Li$_5$NbO$_5$ (C2/m, monoclinic) by HSE06 hybrid DFT → computed smallest direct gap 4.77 eV
chalcopyrite CdSnP2 (I-42d) by HSE06 hybrid DFT → computed smallest direct gap 1.17 eV, ρ 4.77 g/cm³, formation energy with respect to competing phases -17 meV/atom; vs observed: band gap 1.17 eV (chalcopyrite, 298 K, direct), density 4.853 g/cm³ (chalcopyrite, X-ray)
CaS$_4$SnZn (Fdd2, orthorhombic) by HSE06 hybrid DFT → computed smallest direct gap 3.28 eV, computed band gap including spin-orbit coupling 3.23 eV
MgHg2Te3 (Cc) by HSE06 hybrid DFT → computed smallest direct gap 1.05 eV
wolframite-type scandium orthotantalate by HSE06 hybrid DFT → computed smallest direct gap 5.81 eV
pyrochlore neodymium tin oxide by r²SCAN0 (remark: 4f levels left out) → computed smallest direct gap 5.84 eV; vs observed: band gap 3.5 eV (pyrochlore)
HgZn2Se3 (Cc) by HSE06 hybrid DFT → computed smallest direct gap 1.44 eV, computed band gap including spin-orbit coupling 1.31 eV
Ba$_3$In$_2$O$_{11}$Zn$_5$ (F$\bar{4}$3m, cubic) by HSE06 hybrid DFT → computed smallest direct gap 3.40 eV
Bi$_6$O$_8$Se (R$\bar{3}$, rhombohedral) by HSE06 hybrid DFT → computed smallest direct gap 3.00 eV, computed band gap including spin-orbit coupling 2.55 eV, ρ 7.98 g/cm³, formation energy with respect to competing phases 26 meV/atom
Bi$_7$Ca$_{12}$Ge$_{12}$O$_{48}$Sc (R$\bar{3}$, rhombohedral) by r²SCANh → computed smallest direct gap 4.04 eV, computed band gap including spin-orbit coupling 3.52 eV, ρ 5.62 g/cm³, formation energy with respect to competing phases 39 meV/atom
BeCu$_2$SiTe$_4$ (I$\bar{4}$, tetragonal) by r2SCAN meta-GGA → computed smallest direct gap 1.11 eV, computed band gap including spin-orbit coupling 0.67 eV
wurtz-stannite Ag$_2$CdGeS$_4$ by r²SCAN+rVV10 → computed smallest direct gap 1.07 eV; vs observed: Ag2CdGeS4 (Pna21): band gap 2.32 eV (UV/vis/NIR diffuse reflectance)
LiPr2NbO6 (P21/c) by HSE06 hybrid DFT (remark: 4f levels left out) → computed smallest direct gap 5.18 eV, computed band gap including spin-orbit coupling 5.02 eV
anhydrous zinc sulfate (I$\bar{4}$, tetragonal) by HSE06 hybrid DFT → computed smallest direct gap 7.34 eV
BaTm2Te4 (Pnma) by HSE06 hybrid DFT (remark: 4f levels left out) → computed smallest direct gap 1.35 eV, computed band gap including spin-orbit coupling 1.12 eV
AsKMgO$_4$ (R$\bar{3}$, rhombohedral) by HSE06 hybrid DFT → computed smallest direct gap 5.80 eV